Calculated properties

| Compound | Symmetry | Case | Method | Remark | Result | lab value |
|---|---|---|---|---|---|---|
| tetragonal SrTiSb | I4/mmm | (110)-plane biaxial strain: +1%, cell clamped out of plane | HSE06 | - | mean density of states in a window of roughly ±0.2 eV centred on EF 0.609 states/eV per atom; strain energy per atom 1.876 meV/atom; average in-plane stress (tensile positive) 1.031 GPa | - |
| VPd2Pt | P4/mmm | -1.6% biaxial strain in the (100) plane | r2SCAN | - | mean density of states in a window of roughly ±0.2 eV centred on EF 0.849 states/eV per atom; average electron speed at the Fermi level 2.928 10⁵ m/s; degree of spin polarisation around EF 69.11 %; maximum local spin moment 1.690 μB; strain energy per atom 7.175 meV/atom; average in-plane stress (tensile positive) -4.937 GPa | - |
| rhombohedral ZrCoSi2 | R-3m | - | HSEsol | - | mean density of states in a window of roughly ±0.2 eV centred on EF 0.403 states/eV per atom; average electron speed at the Fermi level 5.692 10⁵ m/s; polycrystalline shear modulus in the Voigt-Reuss-Hill approximation 108.1 GPa; E_Hill 272.1 GPa; elastic constant C11 376.3 GPa; elastic constant C12 139.0 GPa | - |
| tetragonal Ir2CuZn | P4mm | - | vdW-DF2 | - | mean density of states in a window of roughly ±0.2 eV centred on EF 0.897 states/eV per atom; average electron speed at the Fermi level 3.132 10⁵ m/s; polycrystalline shear modulus in the Voigt-Reuss-Hill approximation 59.51 GPa; E_Hill 156.4 GPa; elastic constant C11 270.6 GPa; elastic constant C12 83.69 GPa | - |
| Ga3AlP2Sb2 | P3m1 | +1% uniaxial strain along [11-20] | PBEsol | - | mean density of states in a window of roughly ±0.2 eV centred on EF 0.050 states/eV per atom; strain energy per atom 0.683 meV/atom; σ_uniaxial (tensile > 0) 0.896 GPa | - |
| TaWSe3S | Pm | -1.5% biaxial strain in the (001) plane | LDA (VWN) | - | mean density of states in a window of roughly ±0.2 eV centred on EF 0.558 states/eV per atom | - |
| tetragonal ZrTi2PtO | I4/mcm | - | LAK | - | mean density of states in a window of roughly ±0.2 eV centred on EF 0.685 states/eV per atom | - |
| Ta | Im-3m | -1% uniaxial strain along [001] | r2SCAN | - | mean density of states in a window of roughly ±0.2 eV centred on EF 1.276 states/eV per atom; average electron speed at the Fermi level 6.136 10⁵ m/s; direction-averaged Drude plasma frequency 8.862 eV; unscreened plasma energy in the basal plane 8.800 eV; c-axis Drude plasma frequency 8.983 eV; orientation-averaged ρλ product 4.340 10⁻¹⁶ Ω m² | unstrained Ta (Im-3m): plasma energy 6.2 eV, plasma energy 7.2 eV (295 K, Drude fit) |
| trigonal In4NAs3 | P3m1 | under an applied pressure of 4.5 GPa | HSE06 | - | mean density of states in a window of roughly ±0.2 eV centred on EF 0.049 states/eV per atom | - |
| tetragonal Zr2RuHg | P4/mmm | constrained to the Zr2RuZn lattice | SCAN+rVV10 | - | mean density of states in a window of roughly ±0.2 eV centred on EF 0.643 states/eV per atom; average electron speed at the Fermi level 3.825 10⁵ m/s | - |
| tetragonal Cu2HgPbS4 | I-42m | +2% isotropic strain within the (001) plane | optB86b-vdW | - | mean density of states in a window of roughly ±0.2 eV centred on EF 0.331 states/eV per atom; strain energy per atom 2.544 meV/atom; average in-plane stress (tensile positive) 0.947 GPa | - |
| Ga2PSb | P3m1 | +0.5% uniaxial strain along [1-100] | mBEEF | - | mean density of states in a window of roughly ±0.2 eV centred on EF 0.026 states/eV per atom | - |
| IrNi5 | Cmmm | -2.25% biaxial strain in the (010) plane, other dimensions held | PBEsol | - | mean density of states in a window of roughly ±0.2 eV centred on EF 1.758 states/eV per atom; degree of spin polarisation around EF -19.90 %; maximum local spin moment 0.443 μB; strain energy per atom 19.99 meV/atom; average in-plane stress (tensile positive) -13.45 GPa | - |
| tetragonal FeSi2 | I4/mcm | - | PBEsol | not the ground state | mean density of states in a window of roughly ±0.2 eV centred on EF 0.483 states/eV per atom; degree of spin polarisation around EF -33.66 %; maximum local spin moment 0.944 μB | - |
| Ag2B | Pnnm | - | r2SCAN | - | mean density of states in a window of roughly ±0.2 eV centred on EF 0.397 states/eV per atom; direction-averaged Drude plasma frequency 6.547 eV; orientation-averaged ρλ product 9.997 10⁻¹⁶ Ω m² | - |
| orthorhombic TaW5 | Cmmm | under an applied pressure of 1.5 GPa | r2SCAN | - | mean density of states in a window of roughly ±0.2 eV centred on EF 0.341 states/eV per atom | - |
| orthorhombic Ru3RhAl4 | Cmmm | - | SCAN | - | mean density of states in a window of roughly ±0.2 eV centred on EF 0.622 states/eV per atom | - |
| hexagonal Sr2Zn2GeSn | P-6m2 | - | r2SCAN | - | mean density of states in a window of roughly ±0.2 eV centred on EF 0.215 states/eV per atom; polycrystalline shear modulus in the Voigt-Reuss-Hill approximation 34.37 GPa; E_Hill 82.75 GPa; elastic constant C11 114.3 GPa; elastic constant C12 24.54 GPa; elastic constant C13 25.69 GPa | - |
| cubic TiRh7 | Fm-3m | +1% isotropic strain within the (001) plane | WC | - | mean density of states in a window of roughly ±0.2 eV centred on EF 0.902 states/eV per atom | - |
| tetragonal Ag2CuSiS4 | I-4 | - | HSE12s | - | mean density of states in a window of roughly ±0.2 eV centred on EF 0.730 states/eV per atom | - |
| Nb2CSb MAX phase | P63/mmc | - | AM05 | - | mean density of states in a window of roughly ±0.2 eV centred on EF 0.568 states/eV per atom | - |
| anti-CdI2-type Ti2O | P-3m1 | -1% uniaxial strain parallel to [1-100] | HSE06 | - | mean density of states in a window of roughly ±0.2 eV centred on EF 0.246 states/eV per atom; average electron speed at the Fermi level 5.360 10⁵ m/s; strain energy per atom 1.069 meV/atom; σ_uniaxial (tensile > 0) -3.063 GPa | - |
| orthorhombic SrCaPt2Ga | Imm2 | -0.5% isotropic strain within the (010) plane | LDA | - | mean density of states in a window of roughly ±0.2 eV centred on EF 0.401 states/eV per atom | - |
| cubic La2AgSi | Fm-3m | - | HSE06 | - | mean density of states in a window of roughly ±0.2 eV centred on EF 0.637 states/eV per atom; average electron speed at the Fermi level 3.382 10⁵ m/s | - |